Computed values

hafnia in P4₂/nmc, neutral Va_O center, periodic cell with 24 atoms
functional: HSE06@PBE
theoretical widest gap near the Fermi level: 3.603 eV
theoretical gap between filled and empty levels: 2.327 eV
experimental value: undoped HfO2 (phase not stated): band gap = 5.65 eV (indirect)

cadmium chloride in R-3m, atomically thin sheet, 1 ML
functional: PBE+D3(BJ)
ionization potential: 7.98 eV

B1 lead selenide, I_Se center, 12.5% I-doped
functional: r²SCAN
theoretical widest gap near the Fermi level: 0.570 eV
theoretical gap between filled and empty levels: 0.000 eV
experimental value: undoped PbSe (Fm-3m): band gap = 0.27 eV (powder, diffuse reflectance)

LaGeSi(100) slab in I-4m2, 4.3 Å thin film
functional: GGA-PBE
surface energy: 0.90 J/m²

HfSiN2O in Cc
functional: LDA
remark: doubtful
hole mass (harmonic mean over directions): 1.832 m_e

Heusler AlRu₂Nb, neutral Nb_Ru center, relative to the pure elements, supercell of 32 atoms
functional: optB88-vdW
remark: doubtful: it includes the strain energy of another functional's geometry
defect formation energy: 2.38 eV

B3 zinc oxide(110) slab, 6.4 Å thin film
functional: r²SCAN
electron affinity: 4.38 eV
experimental value: ZnO (hexagonal, P63mc): electron affinity = 4.57 eV

ordered Si₀.₅Ge₀.₅ in P3m1, neutral Hᵢ center, periodic cell with 32 atoms
functional: GGA-PBEsol
largest shift of a host atom: 0.471 Å

gallium nitride, (10-10)-oriented film, thickness of about 8 Å, with substitution of the outermost Ga by Sc
functional: GGA-PBEsol
theoretical smallest direct gap: 1.473 eV

SnGe5N8 in Pm
functional: GGA-PBEsol
volume: 13.0 Å³ per atom

tantala(010) slab in Cmmm, 19.5 Å thin film
functional: vdW-DF-cx
surface energy: 0.93 J/m²

Os₂P₂NCl in Pc
functional: RPBE
theoretical smallest direct gap: 0.498 eV

Ti2S3Se in P3m1, neutral Se vacancy, 24-atom cell
functional: GFN1-xTB (tight binding)
remark: doubtful: it relaxed to a cell whose proportions differ from the given one's by over 8%
density of states within about 0.4 eV of the Fermi level: 0.834 states/eV per atom

cesium hexafluoroantimonate(11-20) slab in R-3, 8.2 Å thin film
functional: GGA-PBE
ionization potential: 9.51 eV

YCI in C2/m
functional: SevenNet-0 (machine-learned potential)
remark: doubtful: it includes the strain energy of another functional's geometry
energy of formation: -0.98 eV per atom

PdCoFe₂(110) slab in P4/mmm, 3.8 Å thin film
functional: revPBE
remark: doubtful
spin polarisation near the Fermi level: -61.47 %

CoPdSi2 in P21, (100) surface, 13.8 Å film
functional: GGA-PBE
work function: 4.65 eV

Al₃NiPd in P3m1
functional: PET-OMat-S (machine-learned potential)
energy of formation: -0.68 eV per atom

NbW2SnS8 in P-6m2, neutral Sn-on-S antisite (site 1 of 4), 36-atom cell
functional: r2SCAN+rVV10
mean outward shift of the defect site's first shell of neighbours: 0.041 Å
largest shift of a host atom: 0.406 Å

NiFeB₂(010) slab in Amm2, 7.1 Å thin film
functional: GGA-PBEsol
work function: 4.80 eV

ordered In₀.₂₅Ga₀.₅Al₀.₂₅Sb in Cm
functional: SevenNet-l3i5 (machine-learned potential)
shear modulus (Hill average): 16.37 GPa
Young's modulus (Hill average): 42.29 GPa
Poisson's ratio (Hill average): 0.292
Vickers hardness (empirical estimate): 2.472 GPa
longitudinal speed of sound in a polycrystal: 3.313 km/s
transverse speed of sound in a polycrystal: 1.796 km/s

sellaite (magnesium fluoride), (100)-oriented surface, 6.9 Å thin film
functional: PET-MAD-S 1.6 (machine-learned potential)
surface energy: 0.87 J/m²

ordered In₀.₅Al₀.₅N(11-20) slab in R3m, 8.3 Å thin film
functional: GGA-PBE
ionization potential: 5.10 eV

cristobalite-type germania(001) slab in P4₁2₁2, 7.2 Å thin film
functional: PBE0@PBE
electron affinity: 5.05 eV

HfSiS(100) slab in P4/nmm, 8.8 Å thin film
functional: r²SCAN
remark: doubtful: it includes the strain energy of another functional's geometry
surface energy: 1.75 J/m²

M-yttrium niobate
functional: HSE06@PBE
theoretical band gap: 5.65 eV
experimental value: optical gap = 4.3 eV (luminescence excitation spectrum)

Sn₈PtPd in C222
functional: GGA-PBEsol
remark: doubtful
density of states within about 0.4 eV of the Fermi level: 0.417 states/eV per atom

Al2SeS, sheet
functional: GGA-PBE
remark: doubtful
ionization potential: 6.04 eV

L10 PtCo(110) slab, 9.4 Å thin film
functional: GGA-PBEsol
work function: 5.23 eV

VTiGe₂Si₂(100) slab in C2, 4.2 Å thin film
functional: GGA-PBEsol
density of states within about 0.2 eV of the Fermi level: 0.594 states/eV per atom

chromium tantalate in I4₁md
functional: BLYP
theoretical band gap: 1.11 eV
experimental value: CrTaO4 (alloy, P42/mnm): band gap = 2.82 eV (UV-vis diffuse reflectance)

ordered PbSe₀.₅Te₀.₅ in R-3m
functional: PET-OMAD-S (machine-learned potential)
volume: 30.9 Å³ per atom